{"formula": "ZnSiGeO5", "sg": "C2/c", "xc": "DFT-PBEsol", "total (electronic + ionic) dielectric constant": 10}
{"formula": "KNaNb₂O₆", "sg": "#160", "xc": "r²SCAN+D3(BJ)-ATM", "total (electronic + ionic) dielectric constant": 61, "experiment": "KNaNb2O6 (alloy, Amm2): static permittivity 450 (300 K)"}
{"formula": "Pb₂O₃", "sg": "#14", "case": "at 4 GPa", "xc": "DFT-r2SCAN", "total (electronic + ionic) dielectric constant": 28, "experiment": "Pb2O3 (P21/c) at ambient pressure: static permittivity 15 (powder, 300 K, dielectric measurement)"}
{"formula": "RbMgSb", "sg": "#129", "xc": "DFT-r2SCAN", "total (electronic + ionic) dielectric constant": 11}
{"formula": "LuSF", "sg": "#129", "xc": "DFT-r2SCAN", "total (electronic + ionic) dielectric constant": 16}
{"formula": "Al₄PAs₂Sb", "sg": "#115", "xc": "DFT-PBEsol", "remark": "doubtful", "total (electronic + ionic) dielectric constant": 12}
{"formula": "Mg₂Cd₂Zn₂Se₅S", "sg": "#5", "xc": "DFT-r2SCAN", "total (electronic + ionic) dielectric constant": 9}
{"formula": "Ag₄Zn₂Si₂Se₃S₅", "sg": "#1", "xc": "DFT-r2SCAN", "total (electronic + ionic) dielectric constant": 9}
{"formula": "Ba2ScSbO6", "sg": "Fm-3m", "case": "+2.25% biaxial strain in the (001) plane, other dimensions held", "xc": "N12", "total (electronic + ionic) dielectric constant": 30, "experiment": "unstrained Ba2ScSbO6 (tetragonal): static permittivity 24.3 (at 1 MHz)"}
{"formula": "TeO₂", "sg": "#5", "case": "+1.5% biaxial strain in the (100) plane", "xc": "DFT-PBEsol", "remark": "doubtful: it relaxed to a cell whose proportions differ from the given one's by over 8%", "total (electronic + ionic) dielectric constant": 23, "experiment": "unstrained TeO2 (P41212): static permittivity 23.4 (single crystal, 298 K)"}
{"formula": "Sr2Mg3AsP7", "sg": "Cm", "xc": "DFT-r2SCAN", "total (electronic + ionic) dielectric constant": 23}
{"formula": "GaTaO4", "sg": "Cmmm", "xc": "DFT-PBEsol", "total (electronic + ionic) dielectric constant": 40}